Calculated properties

Q: What does DFT-PBE give for cubic lithium zinc nitride (LiZnN) (P-43m, no. 215)?
A: The ΔH_f is -0.2 eV/atom.
In experiments on LiZnN (F-43m), the formation enthalpy is -137 kJ/mol, or -0.475 eV/atom (powder, high-temperature oxide melt drop solution calorimetry).

Q: What does PW91 give for monoclinic ordered SnS0.5Se0.5 (C2/m, no. 12)?
A: The ΔH_f is -0.5 eV/atom.

Q: What does DFT-PBE give for orthorhombic Sc6GaN7 (Immm, no. 71)?
A: The ΔH_f is -1.6 eV/atom.

Q: What does DFT-PBE give for trigonal InBPAs (P3m1, no. 156)?
A: The ΔH_f is 0.1 eV/atom.